Simulation summary

- TiSSe in #156: r²SCAN+D3(BJ) lowest optical phonon frequency at Γ (imaginary shown as negative) 26.71 cm^-1
- Nb7Au in P4/mmm, at 8 GPa: r2SCAN cell parameter a 6.429 Å, unit cell dimension c 3.328 Å, ρ 10.23 g cm⁻³, nearest-neighbor distance averaged over all atoms 2.797 Å, minimum first-shell distance around Au 2.857 Å, maximum first-shell bond length around gold 3.328 Å
- HfTiMn$_{4}$ in #216: PET-OMat-S (machine-learned potential) lowest optical phonon frequency at Γ (imaginary shown as negative) 141.8 cm^-1
- Ga$_{3}$AlAsSb$_{2}$P in #6: PBEsol enthalpy of formation -0.24 eV per atom
- AlB2N3 in Imm2, at 8 GPa: PBEsol (remark: without LO-TO splitting) highest Γ-point phonon frequency 974 cm^-1
- ScZr3C in Pm-3m: PBEsol atomic volume 19.3 Å^3/atom
- Ca$_{2}$MgBiAs in #36: OFR2 atomic volume 27.0 Å^3/atom
- SrMg$_{2}$Si$_{2}$ in #139: SevenNet-l3i5 (machine-learned potential) lowest optical phonon frequency at Γ (imaginary shown as negative) 93.64 cm^-1
- Ca$_{2}$Pd$_{2}$Si in #71: PET-OMAD-S (machine-learned potential) arithmetic mean of the Voigt and Reuss shear moduli 32.15 GPa, Young's modulus E in the Hill approximation 84.15 GPa, Voigt-Reuss-Hill Poisson ratio ν$_{VRH}$ 0.309, longitudinal sound velocity v$_{l}$ (polycrystalline) 4.699 km/s, polycrystalline transverse sound velocity 2.471 km/s, θ$_{D}$ from elastic constants 301.8 K
- hydrogen in #194, at 2 GPa: HSE06+D3 (remark: doubtful: two programs disagree under rVV10) theoretical VBM–CBM gap 8.80 eV; vs experiment: H2 (solid, P63/mmc) at ambient pressure: band gap 15.0 eV (solid molecular hydrogen)
- SrIn2H2 in P-3m1: PBEsol Voigt-Reuss-Hill Poisson ratio ν$_{VRH}$ 0.207, longitudinal sound velocity v$_{l}$ (polycrystalline) 3.725 km/s, polycrystalline transverse sound velocity 2.263 km/s, θ$_{D}$ from elastic constants 280.3 K
- Ta$_{6}$NiPt in #200: EAM (force field) compression modulus 154 GPa
- Ge2SnS2Te in P3m1: HLE17 m$_{h}$* (harmonic average over directions) 0.507 m₀
- ordered CdS0.25Se0.25Te0.5 in #111: PBE0 theoretical VBM–CBM gap 1.96 eV
- wurtzite gallium phosphide, +3% equibiaxial strain in (11-20): PBEsol atomic volume 21.0 Å^3/atom; vs experiment: unstrained GaP (F-43m): volume 20.24 Å³/atom (diffraction)
- Rb$_{2}$MnSnS$_{4}$ in #121: LDA highest spin moment of any atom 4.354 μB
- HgGeS in P3m1: r²SCAN+rVV10 lowest optical phonon frequency at Γ (imaginary shown as negative) 22.28 cm^-1
- Ba$_{2}$Rh$_{2}$Si$_{3}$Ge$_{3}$ in #5, uniaxial strain ∥ [001]: -2.25%: r2SCAN cell parameter a 6.284 Å, cell parameter along the b axis 10.47 Å, unit cell dimension c 6.124 Å, ρ 6.453 g cm⁻³, nearest-neighbor distance averaged over all atoms 2.618 Å, minimum first-shell distance around Si 2.385 Å
- TaNi$_{2}$As$_{2}$ in #164: PBEsol density of electronic states g(E) within roughly 0.2 eV on either side of the Fermi level 0.459 states/eV per atom, orientationally averaged unscreened plasma frequency 4.315 eV, ab-plane unscreened plasma frequency 4.284 eV, ħω_p,c 4.378 eV, direction-averaged ρλ 13.15 10⁻¹⁶ Ω m², in-plane ρλ product 14.16 10⁻¹⁶ Ω m²
- Nb4Au3 in P6/mmm: PBEsol atomic volume 17.4 Å^3/atom
- HfMo$_{4}$Se$_{9}$Te in #156: BEEF-vdW enthalpy of formation -0.46 eV per atom
- NbPt$_{2}$Se$_{4}$Te$_{2}$ in #12, in the unit cell of VPt$_{2}$Se$_{4}$Te$_{2}$: PBEsol+DMFT largest local d moment surviving at long times in the paramagnet 0.738 μB, largest unscreened (instantaneous) d-shell local moment 1.819 μB, m*/m$_{band}$ 1.421
- Sr2CaO3 in P-3m1, -0.5% biaxial strain in the (0001) plane: PET-OMat-S (machine-learned potential) strain-induced change in total energy 0.479 meV/atom, average in-plane normal stress (+ tensile, − compressive) -0.940 GPa
- hcp silver, [0001]–[11-20] shear strain: +2.25%: LDA theoretical VBM–CBM gap 0.00 eV; vs experiment: unstrained Ag (phase not stated): band gap 0 eV (a metal, no gap)
- PdIn in #166: LDA atomic volume 17.1 Å^3/atom
- HfW$_{2}$N in #129: HSE06 atomic volume 13.8 Å^3/atom
- Be2Sn2PAs3 in C2, +1.5% biaxial strain in the (001) plane: HSE06 cell parameter a 12.63 Å, cell parameter along the b axis 5.633 Å, unit cell dimension c 5.508 Å, ρ 4.841 g cm⁻³, nearest-neighbor distance averaged over all atoms 2.323 Å, minimum first-shell distance around Be 2.215 Å
- AuSnIn$_{2}$ in #6: SevenNet-0 (machine-learned potential) arithmetic mean of the Voigt and Reuss shear moduli 7.16 GPa, Young's modulus E in the Hill approximation 20.46 GPa, Voigt-Reuss-Hill Poisson ratio ν$_{VRH}$ 0.429, longitudinal sound velocity v$_{l}$ (polycrystalline) 2.545 km/s, polycrystalline transverse sound velocity 0.899 km/s, θ$_{D}$ from elastic constants 103.3 K
- Hf$_{2}$TiN$_{2}$ in #166: r2SCAN resistivity ρ at 300 K 55.2 μΩ cm
- Rb3AuC4N4 in R3c: HSE06 atomic volume 23.5 Å^3/atom
- NiCu$_{2}$In$_{4}$ in #166: PBEsol (remark: without LO-TO splitting) highest Γ-point phonon frequency 244 cm^-1
- Ru$_{4}$Cu$_{3}$NiP$_{4}$ in #215: BEEF-vdW atomic volume 13.6 Å^3/atom